Calculated properties

BEEF-vdW run on Mn4GaC2As (P-6m2), spins ferromagnetic finished: atomic volume = 11.4 Å³ per atom
PBEsol run on ZnZrPd2 (No. 194) finished: atomic volume = 16.6 Å³ per atom
LDA run on Au5NiP (P4/mmm) finished: atomic volume = 16.2 Å³ per atom
MS2 run on BaSrRhH5 (Imm2), +2.4% uniaxial strain along [100] finished: atomic volume = 15.1 Å³ per atom
r²SCAN run on Co2NiAl5 (No. 107), +1.2% axial strain in the [100] direction finished: atomic volume = 12.3 Å³ per atom
r²SCAN run on Ta2Cu3 (I4/mmm) finished: atomic volume = 14.2 Å³ per atom
HSE03 run on Sc2Bi2TeSe (No. 99), -1% (100) biaxial strain finished: atomic volume = 25.7 Å³ per atom
r²SCAN run on α-nickel molybdate (No. 12) finished: atomic volume = 12.1 Å³ per atom
PBEsol run on TaNb2Ni2Al7 (No. 8), +3% axial strain in the [010] direction finished: atomic volume = 15.2 Å³ per atom
r²SCAN run on Nb4GaC2Sb (P-6m2), at 3 GPa finished: atomic volume = 14.9 Å³ per atom
HSE06 run on InGaAsSb (No. 123), at 0.5 GPa finished: atomic volume = 23.3 Å³ per atom
PBEsol run on RbCrSe2O8 (P-3) finished: atomic volume = 15.2 Å³ per atom
LDA run on HfPdAgAl (No. 216) finished: atomic volume = 16.2 Å³ per atom
HSE06 run on MgCd3Te4 (Pc) finished: atomic volume = 34.9 Å³ per atom
LDA run on ZrV2 (No. 191) finished: atomic volume = 15.8 Å³ per atom [lab value: ZrV2 (Fd-3m): volume 17.09 Å³/atom (diffraction)]
optB88-vdW run on HfPt2Se3Te3 (No. 156) finished: atomic volume = 25.9 Å³ per atom